formula & space group & system & observed & functional & remark & result \\
\hline
In₃Se₄ & - & neutral missing In atom (6-fold site) in a sheet, calculated in a cell of 28 atoms & - & r²SCAN & - & thickness between the outermost atoms 9.700 Å; mean outward displacement of first-shell atoms from the defect site 0.021 Å; maximum host-atom displacement 0.317 Å \\
Ge-III & - & (100) surface, hydrogen-terminated film, 14.8 Å thick & - & LAK & - & electron affinity (EA) 3.56 eV \\
In3Al3PAs5 & R3 & neutral P-on-Al antisite (site 2 of 3), 24-atom cell & - & r²SCANh & - & theoretical widest DOS gap near the Fermi level EF 0.655 eV; theoretical HOMO-LUMO gap 0.655 eV \\
In₂PtSc & Cmcm & (001) surface, film 7.6 angstroms in thickness & - & HSE06 & - & electronic density of states near the Fermi level (within about 0.2 eV) 0.436 states/eV per atom \\
BaF₄H₂O₂Te & Pmn2₁ & (100) surface, film 4.1 angstroms in thickness & bulk BaF4H2O2Te (Pmn21): optical gap 5.9 eV & PBEsol+D3(BJ) & - & theoretical minimum direct band gap 5.098 eV \\
As₃GeRh₆Sr & P6̄m2 & neutral As antisite on the Rh site (12-fold site), calculated in a cell of 33 atoms & - & r²SCAN & - & mean outward displacement of first-shell atoms from the defect site 0.044 Å; maximum host-atom displacement 0.205 Å \\
BBe₂F₂H₄NO₃ & R3 & neutral B antisite on the Be site (site 1 of 2), 52-atom simulation cell, with respect to the elemental phases & - & r²SCAN+D3(BJ) & - & defect formation enthalpy ΔHf 5.44 eV \\
CCr₂N₃Ti₂ & R3̄m & neutral missing Cr atom, calculated in a cell of 32 atoms & - & r²SCAN & - & mean outward displacement of first-shell atoms from the defect site 0.073 Å; maximum host-atom displacement 0.109 Å \\
ordered Hf₀.₅Zr₀.₅Zn₂ & F4̄3m & substitutional Ti impurity at the Hf site, 1 out of 4 & - & LDA & - & electronic density of states near the Fermi level (within about 0.4 eV) 0.851 states/eV per atom; spin polarization near EF -1.79 %; net μ_spin per cell 4.282 μB; highest spin moment of any atom 1.285 μB \\
Ni₄Si₄TiZr₂ & Imm2 & - & - & PBEsol & - & ΔE_mix vs. Immm Ti₃Ni₄Si₄ and Immm Zr₃Ni₄Si₄ -4.833 meV atom⁻¹ \\
Nb₃PdS₆ & R3̄ & (112̄0) surface, film 5.8 angstroms in thickness & - & r²SCAN & - & theoretical band gap 0.00 eV \\
AgCo2GaF8 & Cmmm & - & - & r²SCAN+rVV10 & not the ground state & theoretical widest DOS gap near the Fermi level EF 1.308 eV; theoretical HOMO-LUMO gap 1.308 eV \\